WC run on ST12 germanium, +3% biaxial strain in the (001) plane (remark: doubtful: the gap is so narrow that the bands may be crossed or inverted) finished: theoretical band gap = 0.03 eV
WC run on RbNaMg2As2 (P4mm) finished: theoretical band gap = 0.76 eV
PBEsol0 run on trigonal Cd₂HgZn₃Te₆ (P3m1) finished: theoretical band gap = 1.79 eV
r2SCAN+D3(BJ)-ATM+SOC run on tetragonal ordered Cd₀.₆Mg₀.₄Se₀.₂Te₀.₈ (I4̄m2), at 1 GPa finished: theoretical band gap = 1.45 eV
HISS run on orthorhombic SrMgAgAl₂ (Imm2), on the lattice of SrMgInAl2 finished: theoretical band gap = 0.00 eV
HISS run on TiMnRhGe (F-43m), +1.6% biaxial strain in the (001) plane finished: theoretical band gap = 1.09 eV
MGGAC run on monoclinic ordered PbS₀.₅Se₀.₂₅Te₀.₂₅ (Cm) finished: theoretical band gap = 1.21 eV
DFT (r2SCAN) run on Ca3AlN3 (P4/mmm), +1% uniaxial strain along [001] finished: theoretical band gap = 0.00 eV
r2SCAN+rVV10 run on rhombohedral La₂InFeO₆ (R3̄), on the lattice of La2GaFeO6 finished: theoretical band gap = 1.21 eV
hybrid DFT (HSE06) run on monoclinic ordered AlSi₀.₂₅Ge₀.₇₅P (Cm), -1% biaxial strain in the (001) plane finished: theoretical band gap = 1.25 eV
WC run on tetragonal TaNbIn (I4mm) finished: theoretical band gap = 0.00 eV
HSEsol run on tetra-auricupride (AuCu), +2% uniaxial strain along [110] (remark: doubtful: it relaxed to a cell whose proportions differ from the given one's by over 8%) finished: theoretical band gap = 0.00 eV
GW (G0W0 from r2SCAN) run on CdInPTe (R3m) finished: theoretical band gap = 0.53 eV
LAK run on orthorhombic HfNi₂Si₂ (Fmmm) finished: theoretical band gap = 0.00 eV
DFT-PBEsol run on triclinic magnesium pyrovanadate (P1̄), +1.6% uniaxial strain along [100], other dimensions held finished: theoretical band gap = 2.74 eV
hybrid DFT (HSE06) run on triclinic Ti₄S₇O (P1) finished: theoretical band gap = 0.36 eV
DFT-PBEsol run on tetragonal Zr₂ZnAl (P4/mmm) finished: theoretical band gap = 0.00 eV
DFT (r2SCAN) run on zircon-type lutetium orthovanadate (I4₁/amd), +2% uniaxial strain along [110] finished: theoretical band gap = 3.32 eV [lab value: LuVO4 (I41/amd): optical gap = 3.76 eV (at an unstated temperature, by optical absorption, on a single crystal)]
hybrid DFT (HSE06) run on rhombohedral TiMo₆ (R3̄m), on the lattice of VMo6 finished: theoretical band gap = 0.00 eV
hybrid DFT (HSE06) run on rhombohedral ordered Rb₂S₀.₅Te₀.₅ (R3̄m) finished: theoretical band gap = 2.58 eV
rev-vdW-DF2 run on orthorhombic ordered Hf₀.₅Zr₀.₅O₂ (Pmn2₁) finished: theoretical band gap = 3.14 eV
hybrid DFT (HSE06) run on zinc-blende ZnS (F-43m), +1% uniaxial strain along [110] finished: theoretical band gap = 3.35 eV [lab value: unstrained ZnS (β, F-43m): band gap = 3.54 eV (300 K)]
DFT-PBEsol run on orthorhombic La₂TeSeHF (Imm2) finished: theoretical band gap = 1.16 eV
GLLB-SC run on trigonal AgSnGaF₆ (P3), +1.5% biaxial strain in the (0001) plane finished: theoretical band gap = 5.28 eV